First-principles data

* NaBiO2 (space group R-3m, #166), (10-10)-plane biaxial strain: +3%: DFT-PBE calculated direct band gap 1.590 eV
* SnZnTe2 (space group R-3m, #166): MACE-MPA-0 (machine-learned potential) lowest zone-center optical phonon frequency (negative if imaginary) 25.71 cm^-1
* Pt2BeGa (space group Fm-3m): DFT-r2SCAN density of states N(E) averaged over approximately EF ± 0.2 eV 0.429 states/eV per atom, average vF 7.767 10⁵ m/s
* tin(II) selenide (SnSe) (space group Cmcm, #63): rVV10 (remark: without LO-TO splitting) highest optical phonon frequency at Γ 155 cm^-1
* VMn3P4O16 (space group Pm, #6): DFT-r2SCAN highest spin moment of any atom 4.380 μB
* rock-salt yttrium monoselenide (space group Fm-3m, #225): vdW-DF-cx volume per atom 23 A^3/atom; vs experiment: volume 23.76 Å³/atom (diffraction)
* Ca4CI4 (space group I4/mmm, #139): DFT-PBEsol volume per atom 28 A^3/atom
* Li2FeTe2 (space group P-4m2), spins alternating (001) planes: DFT-r2SCAN highest spin moment of any atom 3.466 μB
* L21 MnFe2Al: DFT-PBEsol formation energy from the elements -0.2 eV/atom
* L12 trinickel silicide: DFT-PBEsol (remark: without LO-TO splitting) highest optical phonon frequency at Γ 337 cm^-1
* NiPt (space group P3m1, #156), +1.6% equibiaxial strain in (11-20), other strain components zero: MEAM (force field) E_strained − E_unstrained 10.12 meV/atom, mean biaxial stress (tension positive) 7.319 GPa
* ordered In0.5Ga0.5As0.5Sb0.5 (space group Pmm2, #25), (001)-plane biaxial strain: +2.4%: DFT-PBE volume per atom 31 A^3/atom
* Cu2FeSiTe4 (space group Fmm2, #42): DFT-PBEsol formation energy from the elements 0.0 eV/atom
* Ni4SnAs10 (space group R3m, #160): DFT-PBE formation energy from the elements 0.0 eV/atom
* ordered GeS0.5Te0.5 (space group Pm, #6), (001)-plane biaxial strain: -1.6%: PET-OMat-S (machine-learned potential) (remark: without LO-TO splitting) highest optical phonon frequency at Γ 246 cm^-1
* Li2NiMn3O8 (space group R-3m): DFT-PBE (remark: not the ground state) volume per atom 10 A^3/atom
* GaSiGe2 (space group P1), P1 order with 62% unlike pairs: DFT-PBE (remark: doubtful) density of states N(E) averaged over approximately EF ± 0.4 eV 0.339 states/eV per atom
* W6CdPbSe6 (space group P-6, #174): DFT-PBE calculated Eg 0.0 eV
* RuMnCl6, two-dimensional structure: AM05 (remark: doubtful) electron affinity 5.7 eV
* ScGaO3 (space group C2/m, #12): SevenNet-0+D3(BJ) (machine-learned potential) bulk modulus 142 GPa
* CuMnSb (space group I-4m2, #119), uniaxial [100] strain of -1.5%: DFT-PBEsol volume per atom 18 A^3/atom
* Re2WTaTe8 (space group Pm): PBE+D3(BJ) D_calc 9.943 g cm⁻³, mean NN distance 2.717 Å, length of lattice vector a 6.284 Å, lattice constant b 3.469 Å, unit-cell parameter c 13.47 Å, conventional unit-cell parameter β 91.09 deg
* ScInAlN3 (space group C2/m): PET-OMat-S+D3(BJ) (machine-learned potential) bulk modulus 208 GPa
* Sb6STe8, two-dimensional structure, biaxially strained in plane by +0.8%: TPSS calculated direct band gap 0.883 eV